DFT results

crystal & symmetry & case & functional & volume [Å³/atom] & lab value \\
\hline
wurtzite carborundum & - & +0.75% biaxial strain in the (0001) plane & PBEsol & 10.5 & unstrained SiC (P63mc): volume 10.34 Å³/atom (diffraction) \\
orthorhombic W2MoO9 & Cmmm & - & PBE & 15.3 & - \\
rhombohedral ordered In0.5Al0.5SnO3 & R3 & - & PBEsol & 12.3 & - \\
trigonal AuGaO2 & P3m1 & - & SevenNet-0 (machine-learned potential) & 13.9 & - \\